We ran r²SCAN on orthorhombic Bi1 La1 O2 Se1 in Amm2 (spin polarisation off) and found that its volume is 20.1 Å³/atom. We ran r2SCAN+rVV10 on trigonal S4 Se2 Sn3 in P-3m1 and found that its volume is 24.1 Å³/atom. When GeI2 in Pnma is calculated with r2SCAN+rVV10, the volume is 36.1 Å³/atom. Experimentally, GeI2 (P-6m2) has a volume of 32.94 Å³/atom (diffraction). We ran r²SCAN on PbCl2 in Fm-3m and found that its volume is 28.6 Å³/atom. Experiment gives PbCl2 (Pnma) a volume of 25.91 Å³/atom (diffraction). We ran r²SCAN on monoclinic Ba5 O6 in Cm and found that its volume is 20.2 Å³/atom. When tetragonal In2 Li1 Nb2 Re1 in P4/mmm is calculated with GGA-PBEsol, the volume is 17.6 Å³/atom. When tetragonal Cu1 O2 Y2 in I4/mmm is calculated with r²SCAN, the volume is 17.6 Å³/atom. We ran r²SCAN on monoclinic Li5 Na3 O8 Si2 in Cc and found that its volume is 10.6 Å³/atom. When GaSeCl in P3m1 is calculated with r²SCAN, the volume is 26.9 Å³/atom. We ran r²SCAN on tetragonal K1 La1 S4 in P4/nbm and found that its volume is 25.3 Å³/atom. We ran DFT-LDA on tetragonal Li1 Se1 Tl1 in P4/nmm and found that its volume is 22.0 Å³/atom. When cubic H1 Mg1 Pd3 in Pm-3m is calculated with r²SCAN, the volume is 12.7 Å³/atom. When monoclinic HfSe3 (hafnium triselenide) in P21/m is calculated with HSE06+D3, the volume is 22.3 Å³/atom. We ran r²SCAN on Ba3Sr2CaO6 in Pmm2 and found that its volume is 18.9 Å³/atom. When FePdH2 in P-4m2 is calculated with r²SCAN, the volume is 8.8 Å³/atom. We ran r²SCAN on orthorhombic Ca3 O7 Ti2 in Cmc21 and found that its volume is 11.9 Å³/atom. When lithium azide (LiN3) is calculated with r²SCAN, the volume is 11.0 Å³/atom. We ran r2SCAN+rVV10 on 3R-Lu2CCl2 and found that its volume is 20.0 Å³/atom. We ran r2SCAN+rVV10 on orthorhombic Cd1 O5 Ti2 in Cmcm and found that its volume is 12.3 Å³/atom. We ran r2SCAN+rVV10 on trigonal Al2O3 (alumina) in P-3m1 and found that its volume is 9.4 Å³/atom. In the lab, Al2O3 (R-3c) shows a volume of 8.50 Å³/atom (diffraction). We ran r²SCAN on LiNbRhAl in F-43m and found that its volume is 14.3 Å³/atom. We ran r²SCAN on Ni4PtGaP in P4/mmm and found that its volume is 12.1 Å³/atom. When rhombohedral NaSnBr3 (sodium tin bromide) in R3c is calculated with r2SCAN+rVV10, the volume is 32.4 Å³/atom. We ran r²SCAN on tetragonal Be2 Pd1 S3 in P-4m2 and found that its volume is 15.8 Å³/atom. We ran r2SCAN+rVV10 on monoclinic B1 Cu2 F8 Li1 in P21/c and found that its volume is 10.8 Å³/atom. We ran r²SCAN on TlCuMnS2 in I-4m2 and found that its volume is 20.6 Å³/atom. We ran r2SCAN+rVV10 on Tl2Po2O5 in I-4m2 and found that its volume is 19.4 Å³/atom. We ran r²SCAN on LiInSe in Aem2 and found that its volume is 24.3 Å³/atom. When LiNbB4 in P6/mmm is calculated with r²SCAN, the volume is 9.3 Å³/atom. We ran GGA-PBE on Mn2PtAu in P4/mmm and found that its volume is 15.6 Å³/atom. We ran r2SCAN+rVV10 on monoclinic Be1 Br3 Na1 in C2/c and found that its volume is 25.6 Å³/atom. When orthorhombic Cu1 P3 Si2 in Imm2 is calculated with r²SCAN, the volume is 17.8 Å³/atom.